With r2SCAN+rVV10, we obtain for Ac3SnS3 (space group C2) a theoretical band gap of 0.40 eV.

With PBE, we obtain for Lu7Ir2Te2 (space group Imm2) a net magnetic moment μ of 0.00 μB per atom.

With r2SCAN, we obtain for Ag2Re4O13 (space group I4/mmm) a ρ_calc of 8.38 g/cm3, an energy relative to the most stable decomposition products of 133 meV atom⁻¹, an E_coh of 5.26 eV atom⁻¹ and a D(EF) of 0.15 per eV per atom.

Calculations on RbLuO2 (space group R-3m) with PBE yield a shear modulus of elasticity of 51 GPa and a Young modulus of 128 GPa.

Calculations on UBC (space group Pnma) (compare: structure) with LDA yield a theoretical Kohn–Sham gap in the local-density approximation (LDA) of 0.00 eV.

Calculations on Ba2Pt3O4Cl2 (space group I4/mmm) with PBE yield a ρ_calc of 6.71 g/cm3, an energy relative to the most stable decomposition products of 349 meV atom⁻¹, an E_coh of 4.41 eV atom⁻¹ and a D(EF) of 0.52 per eV per atom.

Calculations on Np2Se5 (space group P42/nmc) with r2SCAN yield an E_f of -1.44 eV atom⁻¹.

With PBE, we obtain for KInSnS4 (space group P21/m) a theoretical band gap of 1.34 eV. When KInSnS4 (hexagonal) is measured, the band gap is 2.3 eV.

With r2SCAN+rVV10, we obtain for Cs4RaNp3O12 (space group Amm2) a shear modulus of elasticity of 28 GPa and a Young modulus of 73 GPa.

With r2SCAN+rVV10, we obtain for Ge2Te3 (space group F222) an E_f of -0.03 eV atom⁻¹.

With HSE06, we obtain for Tl3SeF (space group Cmcm) a theoretical band gap of 0.78 eV.

Calculations on NiFe3O6 (space group Pc) with r2SCAN+U yield a net magnetic moment μ of 0.00 μB per atom.

With r2SCAN, we obtain for NaIO2F2 (space group Cmcm) a V/N of 15.5 Å^3/atom. Experiment gives it a volume of 15.43 Å³/atom (293 K, diffraction).

With r2SCAN, we obtain for Ca3Ag2Si4 (space group Pbam) a ρ_calc of 3.82 g/cm3, an energy relative to the most stable decomposition products of 24 meV atom⁻¹, an E_coh of 3.87 eV atom⁻¹ and a D(EF) of 0.25 per eV per atom.

With PBE, we obtain for Mg2AgAlGe2 (space group P-4m2) a net magnetic moment μ of 0.00 μB per atom.

With HSE06, we obtain for Ba3Pt (space group R-3) a V/N of 52.8 Å^3/atom.

With r2SCAN, we obtain for Pt5CuGa2 (space group I4/mmm) a V/N of 14.5 Å^3/atom.

With r2SCAN+rVV10, we obtain for Mg(OH)2 (space group P31m) a V/N of 7.6 Å^3/atom. Experimentally, Mg(OH)2 (P-3m1) has a volume of 8.15 Å³/atom (diffraction).

Calculations on MgSO4 (space group Pnma) with evGW0 yield a theoretical band gap of 10.12 eV.

With PBE, we obtain for LiTi3N (space group Pm-3m) a theoretical band gap of 0.00 eV.

Calculations on CsCuTe4 (space group P212121) with r2SCAN+rVV10 yield a −ΔE_rxn for O2 uptake of 3.60 eV per molecule and a first-step gravimetric O2 capacity of 10.2 %.

With HSE06, we obtain for CsNa(ClO4)2 (space group R3m) a net magnetic moment μ of 0.00 μB per atom.

With PBE, we obtain for AcOI (space group Pnma) a net magnetic moment μ of 0.00 μB per atom.

With PBE, we obtain for LiMn2CuN (space group P4/mmm) a net magnetic moment μ of 0.00 μB per atom.